With PBE0, we obtain for CdSc2Se4 in #82 a calculated band gap E_g of 3.6 eV. Measurements on Cs2AgBiCl6 (Fm-3m) find an optical gap of 2.61 eV (UV-vis absorption). With HSE06@PBE, we obtain for cubic Cs2AgBiCl6 a calculated band gap E_g of 2.8 eV. In the lab, BN (F-43m) shows a band gap of 6.4 eV (cubic). With PBE0@PBE, we obtain for BN in #216 a calculated band gap E_g of 6.5 eV. Calculations on LiNbO2 in #194 (+1.5% biaxial strain in (0001), no Poisson relaxation) with WC yield a calculated band gap E_g of 1.6 eV. As measured, unstrained ZnS (2H, P63mc) has a band gap of 3.91 eV (2 K, gap at Gamma). With r2SCAN+D3(BJ), we obtain for wurtzite ZnS in P63mc (+2% biaxial strain in the (0001) plane) a calculated band gap E_g of 2.8 eV. With r2SCAN meta-GGA, we obtain for ScInN2 in #160 (+0.8% isotropic strain within the (0001) plane) a calculated band gap E_g of 1.6 eV. Calculations on antifluorite Li2Te in #225 with HSE06@PBE yield a calculated band gap E_g of 3.1 eV. Calculations on GaBP2 in P-4m2 (-0.5% biaxial strain in the (001) plane) with rSCAN yield a calculated band gap E_g of 0.6 eV. Calculations on B2PSb in #160 (+3% [0001] uniaxial strain) with PBE0@PBE yield a calculated band gap E_g of 1.4 eV. Measurements on BP (adamantine, F-43m) at ambient pressure find a band gap of 2.0 eV (300 K). With GW (G0W0@PBE), we obtain for zinc-blende BP in #216 (at a pressure of 20 GPa) a calculated band gap E_g of 1.7 eV. With HSEsol, we obtain for KLiTe in #129 a calculated band gap E_g of 3.3 eV. In the lab, unstrained CdO (Fm-3m) shows an optical gap of 2.5 eV. Calculations on B1 CdO (-1.5% isotropic strain within the (111) plane) with DFT (PBE) yield a calculated band gap E_g of 0.0 eV. Calculations on Ge3Si in #115 (+4.5% [001] uniaxial strain) with HSE06 hybrid DFT yield a calculated band gap E_g of 0.6 eV. Measurements on SrTe (Fm-3m) find a smallest direct gap of 3.6 eV (optical spectroscopy). With HSE06 hybrid DFT, we obtain for B1 SrTe a calculated band gap E_g of 2.5 eV. Calculations on YGaN2 in #115 (-1% isotropic strain within the (001) plane) with DFT (PBEsol) yield a calculated band gap E_g of 0.4 eV. Calculations on W3Ni in #221 with r2SCAN meta-GGA yield a calculated band gap E_g of 0.0 eV. When AlP (F-43m) is measured, the band gap is 2.45 eV (zincblende, 298 K, indirect). With GW (G0W0@LDA), we obtain for zinc-blende AlP in F-43m a calculated band gap E_g of 2.4 eV. With WC, we obtain for cubic perovskite CsHgF3 in #221 a calculated band gap E_g of 1.0 eV. In the lab, Mg0.5Zn0.5O (alloy) shows a band gap of 4.5 eV (film, metastable solid solution). With r2SCAN meta-GGA, we obtain for MgZnO2 in #115 (+1.6% biaxial strain in (100), no Poisson relaxation) a calculated band gap E_g of 2.4 eV. When unstrained AlF3 (R-3c) is measured, the band gap is 11.0 eV (approximate value). With DFT (PBEsol), we obtain for α-AlF3 (-1.5% isotropic strain within the (0001) plane) a calculated band gap E_g of 7.9 eV. Measurements on SrCu2Sb2 (P4/nmm) find a band gap of 0 eV (a metal, no gap). With DFT (PBEsol), we obtain for SrCu2Sb2 in P-3m1 a calculated band gap E_g of 0.0 eV. Calculations on Tl3TaSe4 in #217 (same cell size and shape as Tl3TaS4) with r2SCAN+rVV10 yield a calculated band gap E_g of 2.1 eV. Calculations on BAlN2 in R-3m with PBE0@PBE yield a calculated band gap E_g of 4.7 eV. In the lab, BAs (F-43m) shows a band gap of 1.83 eV (zincblende, single crystal, UV-Vis transmission). With GW (G0W0@PBE), we obtain for c-BAs a calculated band gap E_g of 1.7 eV. Experimentally, unstrained NiAs (niccolite, P63/mmc) has a band gap of 0 eV (metallic, no gap). Calculations on nickeline (NiAs) in P63/mmc (+1.5% uniaxial strain along [0001]) with optB88-vdW yield a calculated band gap E_g of 0.0 eV. With r2SCAN meta-GGA, we obtain for L10 PtZn a calculated band gap E_g of 0.0 eV. Experimentally, BaSe (Fm-3m) has a band gap of 3.7 eV. Calculations on rock-salt BaSe in #225 with GW (G0W0@PBEsol) yield a calculated band gap E_g of 3.1 eV. Calculations on K3AgBr4 in #221 with DFT (PBE) yield a calculated band gap E_g of 1.5 eV. Calculations on Li2RhAl in F-43m (on the lattice of Li2AgAl) with rSCAN yield a calculated band gap E_g of 0.0 eV. With HSEsol, we obtain for HgH2 in #136 a calculated band gap E_g of 2.3 eV. Calculations on RuPd3 in #221 with DFT (PBE) yield a calculated band gap E_g of 0.0 eV. Calculations on SrGaSnH in P3m1 with DFT-LDA yield a calculated band gap E_g of 0.4 eV.